{"compound": "TaPd₇", "space_group": "I4/mmm", "system": "ε_biax = -1.5% in the (110) plane", "method": "DFT-r2SCAN", "computed band gap [eV]": 0.00}
{"compound": "Hg₂Cd₄S₃Se₃", "space_group": "P3m1", "system": "at 1 GPa", "method": "DFT-HSE06", "dilatation ΔV/V [%]": -1.744}
{"compound": "InGa₃Al₂N₆", "space_group": "R3", "method": "PET-OMat-S (machine-learned potential)", "lowest q = 0 optical phonon frequency ν_opt (minus sign if imaginary) [cm⁻¹]": 129.0}
{"compound": "MoC (molybdenum monocarbide)", "space_group": "P6₃/mmc", "measured": "MoC (hexagonal): Poisson's ratio 0.204", "method": "DFT-PBEsol", "density of states N(E) averaged over approximately E_F ± 0.4 eV [states/eV per atom]": 0.358, "VRH shear modulus G [GPa]": 231.7, "E_Hill [GPa]": 574.0, "Poisson's ratio from the Hill-averaged bulk and shear moduli": 0.239, "polycrystalline longitudinal sound velocity [km s⁻¹]": 8.787, "aggregate shear-wave velocity V_S [km s⁻¹]": 5.149}
{"compound": "Ti₂Cr₆C₄AsP₃", "space_group": "Cm", "method": "SevenNet-0 (machine-learned potential)", "bulk modulus K [GPa]": 179}
{"compound": "NiCo2Al3", "space_group": "I4/mmm", "method": "PET-OMat-S (machine-learned potential)", "V/N [Å³ per atom]": 11.8}
{"compound": "SiCl₄ (silicon(IV) chloride)", "space_group": "I4̄3m", "method": "r²SCAN+D3(BJ)", "V/N [Å³ per atom]": 32.9}
{"compound": "LiLuNiGe", "space_group": "F4̄3m", "method": "DFT-PBEsol", "elastic stiffness coefficient c44 [GPa]": 69.65, "Poisson's ratio from the Hill-averaged bulk and shear moduli": 0.255, "polycrystalline longitudinal sound velocity [km s⁻¹]": 4.540, "aggregate shear-wave velocity V_S [km s⁻¹]": 2.605, "Θ_D (elastic) [K]": 354.4}
{"compound": "Na₂GeMoN₄", "space_group": "I4̄", "method": "DFT-PBEsol", "formation energy from the elements [eV/atom]": -0.38}
{"compound": "Y₂ScNi₉", "space_group": "R3̄m", "method": "PBEsol+DMFT", "highest long-lived on-site d-electron moment in the paramagnetic (PM) phase [Bohr magnetons]": 0.132, "largest instantaneous d-shell magnetic moment [Bohr magnetons]": 1.017, "quasi-particle mass in units of the bare band mass": 1.539}
{"compound": "CdAlSbS", "space_group": "R3m", "method": "PET-OMat-S (machine-learned potential)", "formation energy from the elements [eV/atom]": -0.44}
{"compound": "Rh₃Ga", "space_group": "Fm3̄m", "method": "MACE-MPA-0 (machine-learned potential)", "formation energy from the elements [eV/atom]": -0.19}
{"compound": "Sn₂PtS₃Se₃", "space_group": "P3m1", "system": "-1% uniaxial deformation along [11̄00]", "method": "r²SCAN+D3(BJ)", "V/N [Å³ per atom]": 22.9}
{"compound": "CrRu₂Ir₆", "space_group": "C2/m", "method": "MACE-MPA-0 (machine-learned potential)", "lowest q = 0 optical phonon frequency ν_opt (minus sign if imaginary) [cm⁻¹]": 91.83}
{"compound": "Ta3Fe5", "space_group": "R32", "method": "LAK", "remark": "doubtful: it includes the strain energy of another functional's geometry", "formation energy from the elements [eV/atom]": 0.21}
{"compound": "MoInO₄", "space_group": "Cmmm", "method": "WC", "maximum atom-resolved spin moment [Bohr magnetons]": 0.633}
{"compound": "C₃S₈", "space_group": "P1̄", "system": "at 2 GPa", "measured": "C3S8 (P-1) at ambient pressure: volume 20.98 Å³/atom (diffraction)", "method": "rVV10", "V/N [Å³ per atom]": 18.6}
{"compound": "MnPt₃Ni₁₂", "space_group": "P4/mmm", "system": "constrained to the MnCo₃Ni₁₂ lattice", "method": "HISS", "computed band gap [eV]": 0.00}
{"compound": "TiVGe₂", "space_group": "Pmm2", "system": "ε_biax = +1.5% in the (100) plane", "method": "DFT-PBEsol", "V/N [Å³ per atom]": 15.0}
{"compound": "YbMn2Ge2", "space_group": "I4/mmm", "measured": "ordered moment 3.03 μB (for Mn, at 10 K, by neutron diffraction, on a powder)", "method": "r²SCAN+rVV10", "remark": "not the ground state; 4f moments left out", "density of states N(E) averaged over approximately E_F ± 0.2 eV [states/eV per atom]": 0.400, "spin polarization near E_F [%]": 1.95, "maximum atom-resolved spin moment [Bohr magnetons]": 3.834}
{"compound": "HfTa₂WC₃", "space_group": "R3m", "method": "DFT-PBEsol", "computed band gap [eV]": 0.00}
{"compound": "OF₂ (oxygen difluoride)", "space_group": "P4₂/mnm", "method": "rev-vdW-DF2", "formation energy from the elements [eV/atom]": 0.43}
{"compound": "Cu₃AsSe₄", "space_group": "Pm", "method": "DFT (LDA)", "density of states N(E) averaged over approximately E_F ± 0.2 eV [states/eV per atom]": 0.615}
{"compound": "TiAl3-type VPt₃", "measured": "VPt3 (phase not stated): ordered moment 1 μB (for V, 1.7 K, atomically ordered)", "method": "DFT-r2SCAN", "density of states N(E) averaged over approximately E_F ± 0.2 eV [states/eV per atom]": 0.765, "mean Fermi speed [10⁵ m/s]": 3.948, "spin polarization near E_F [%]": 43.03, "maximum atom-resolved spin moment [Bohr magnetons]": 1.295}
{"compound": "YBr3", "space_group": "Pmmn", "method": "DFT-r2SCAN", "remark": "doubtful", "directionally averaged hole effective mass (harmonic mean) [m₀]": 1.697}
{"compound": "Ru₆Cd₅P", "space_group": "Immm", "system": "at 10 GPa", "method": "DFT-HSE06", "V/N [Å³ per atom]": 15.1}
{"compound": "AlTa₂Nb₄", "space_group": "C2/m", "method": "DFT-r2SCAN", "density of states N(E) averaged over approximately E_F ± 0.2 eV [states/eV per atom]": 0.903}
{"compound": "YTiVIr₂", "space_group": "I4̄m2", "system": "constrained to the YTiNbIr₂ lattice", "method": "DFT-r2SCAN", "density of states N(E) averaged over approximately E_F ± 0.2 eV [states/eV per atom]": 0.721}
{"compound": "Ca₂RuAgO₆", "space_group": "R3", "method": "DFT-PBEsol", "cell parameter a [angstrom]": 5.592, "lattice parameter c [angstrom]": 13.81, "crystal density [g/cm^3]": 5.128, "mean NN distance [angstrom]": 2.010}
{"compound": "Mn₅Mo₂", "space_group": "I4/mmm", "method": "DFT-PBEsol", "remark": "doubtful", "bulk modulus K [GPa]": 155}
{"compound": "NpBr4", "space_group": "I41/amd", "system": "+2.25% biaxial strain in the (100) plane", "method": "OFR2", "magnetic moment [Bohr magnetons per atom]": 0.60}
{"compound": "NbWS4", "space_group": "P2/m", "method": "r²SCAN+D3(BJ)", "density of states N(E) averaged over approximately E_F ± 0.2 eV [states/eV per atom]": 0.514}